At the r2SCAN with independent particles and HSE06's gap level, rhombohedral ZnGeP₂S₆ [R3, no. 146] shows an ion-clamped dielectric constant within the independent-particle approximation (IPA) of 6.79, an Abbe number of 10.1, a polarization anisotropy of the absorption onset of 0.02 eV, a theoretical maximum solar cell efficiency for a film 500 nm thick of 2.5 % and an absorption coefficient at 589 nm of 0.00 per μm.
According to HSE06, orthorhombic NaNO₂ [Imm2, no. 44] has a theoretical direct gap E_g^dir of 4.59 eV. As measured, it has an optical gap of 3.22 eV (77 K, optical absorption onset).
At the r2SCAN+rVV10 level, orthorhombic Zr₂O₃(C₄O₄) [Cmmm, no. 65] shows a mean atomic volume of 14.9 Å3/atom.
According to HSE06, rhombohedral SrAl₂O(BO₃)₂ [R32, no. 155] has a theoretical E_g of 6.39 eV.
According to HSE06, tetragonal Ba₃Sc₂O₅S [P4/mmm, no. 123] has a theoretical direct gap E_g^dir of 3.97 eV.
According to HSE06, SrNb2O4 [Pbcm] has a theoretical E_g of 1.89 eV.
According to PET-MAD, anharmonic (SCPH), on a structure that the potential relaxed and DFT didn't, rhombohedral Cu₂ScInO₄ (copper scandium indium oxide) [R3̄m, no. 166] (temperature: 300) has a minimum static SCPH frequency in the supercell at 300 K with a machine-learning interatomic potential of 25 cm-1, a static-limit frequency of the lowest-lying mode that doubles the unit cell, from SCPH at 300 K with a machine-learned force field of 25 cm-1, a static frequency of the lowest Γ-point optical phonon, if polar, at 300 K from SCPH with a machine-learned potential of 45 cm-1, an anharmonicity measure σ^A at 300 K (SCPH, MLIP) of 0.23, a SCPH phonon free energy at 300 K using a machine learning interatomic potential of 24.4 meV per atom and a minimum T with no imaginary phonon modes (SCPH + MLIP) of 0.0 K.
At the r²SCAN level, orthorhombic intermetallic Ti₂Al₃ [Fdd2, no. 43] shows a theoretical E_g of 0.00 eV.
At the r²SCAN level, SrTe2Br [Cmcm] shows a density of 5.39 g/cm³, a ΔE vs. competing phases of 54 meV per atom, an E_coh per atom of 3.28 eV/atom and a N(E_F) of 0.17 per eV per atom.
At the r2SCAN, of the electrons alone, at long wavelengths level, monoclinic SrAlSiN₃ [Cc, no. 9] shows a refractive index n of 2.136 and a Δn of 0.070.
According to r2SCAN+rVV10, triclinic K₂MgMo₂O₈·2H₂O [P1̄, no. 2] has a density of 3.12 g/cm³, a ΔE vs. competing phases of -14 meV per atom and an E_coh per atom of 4.82 eV/atom. Measurements on K2Mg(MoO4)2(H2O)2 (triclinic, P-1) find a density of 3.037 g/cm³ (X-ray density, X-ray powder diffraction).
According to r2SCAN, for the best-conducting or the mean polarisation, orthorhombic CaW₂O₆ (calcium tungsten oxide) [Pmn2₁, no. 31] has a lowest plasmon energy ħω_p (highest-conductivity or averaged polarization) of 2.48 eV.
At the r²SCAN level, cubic intermetallic Pt₃CuAl₈ [Pm3̄m, no. 221] shows a ΔE_f of -0.77 eV/atom.
At the r2SCAN+rVV10 level, trigonal ThAgSnH (thorium silver tin hydride) [P3m1, no. 156] shows a density of 9.81 g/cm³, an E_coh per atom of 4.27 eV/atom and a N(E_F) of 0.026 per eV per atom.
At the r2SCAN+rVV10 level, monoclinic Rb₂KLuF₆ shows a density of 4.38 g/cm³, a ΔE vs. competing phases of 3 meV per atom and an E_coh per atom of 4.85 eV/atom.
At the isotropic Eliashberg theory in PBEsol level, tetragonal intermetallic La₅AcIn₂ [P4/mmm, no. 123] shows a superconducting transition temperature from isotropic Eliashberg theory of 9.5 K.
According to the Bethe-Salpeter equation for an X-ray absorption spectrum (on r2SCAN's bands), rhombohedral Na₂(NO₃)I [R32, no. 155] has an O K-edge XANES first-peak cross section (BSE) of 2.444 Mb.
At the r²SCAN level, CaMgPH [P4/nmm] shows a density of 2.29 g/cm³, a ΔE vs. competing phases of 71 meV per atom and an E_coh per atom of 3.28 eV/atom.
According to scattering in proportion to the density of states in r2SCAN with spin-orbit coupling, orthorhombic intermetallic SrCaSn [Pnma, no. 62] (temperature: 300, doping: 18) has a S (n_e = 10¹⁸ cm⁻³, T = 300 K, τ⁻¹ ∝ DOS) of -314 uV/K and a p-type Seebeck coefficient S at 10¹⁸ cm⁻³ and 300 K (DOS-proportional scattering) of 415 uV/K.
At the PBEsol level, ScRu2Si2 [I4/mmm] shows a total magnetic moment per atom of 0.00 μB per atom.
According to r²SCAN, monoclinic KAu(IO₃)₄ [C2, no. 5] has a total magnetic moment per atom of 0.00 μB per atom.
According to r2SCAN+rVV10, hexagonal intermetallic Li₆PdPt₂ [P6/mmm, no. 191] has a density of 7.45 g/cm³, a ΔE vs. competing phases of 2 meV per atom, an E_coh per atom of 3.38 eV/atom and a N(E_F) of 0.22 per eV per atom.
At the r²SCAN level, CaC2-type BaO₂ shows a maximum phonon frequency ω_max at the Gamma point (no NAC) of 908 cm-1, a dominant Raman peak position (120–400 cm⁻¹ window) of 187 cm-1, a differential Raman cross-section per unit volume of the most intense peak between 120 and 400 cm⁻¹ of 4.5 10⁻⁹ per cm and steradian, a combined scattering efficiency of all Raman peaks from 120 to 400 cm⁻¹ (longitudinal optical phonons omitted) of 4.5 10⁻⁹ per cm and steradian and a fraction of the full spectrum's integrated Raman intensity due to the strongest line from 120 to 400 cm⁻¹ of 3 %. When it is measured, the highest zone-centre phonon is 843 cm⁻¹ (powder, Raman).
According to r2SCAN+rVV10, Al2SnS4 [I4] has a dn_avg/dP of 63.45 10⁻³ per GPa, a maximum stress-optic coefficient of 22.33 per TPa and a maximum acousto-optic figure of merit M_2 for longitudinal waves of 89.2 10⁻¹⁵ s³/kg.